According to MACE-MPA-0 (machine-learned potential), Na2MgSe2 (P-4m2) has a mean atomic volume of 28.9 Å³/atom.
At the SevenNet-0 (machine-learned potential) level, rhombohedral Co3NiPd4 (R-3m) shows a mean atomic volume of 13.4 Å³/atom.
At the rSCAN level, Sr2HfSnO6 (I4/m) shows a mean atomic volume of 13.4 Å³/atom.
At the GGA-PBEsol level, D022 TaAl3 shows a mean atomic volume of 15.6 Å³/atom. Experimentally, it has a volume of 15.75 Å³/atom (293 K, diffraction).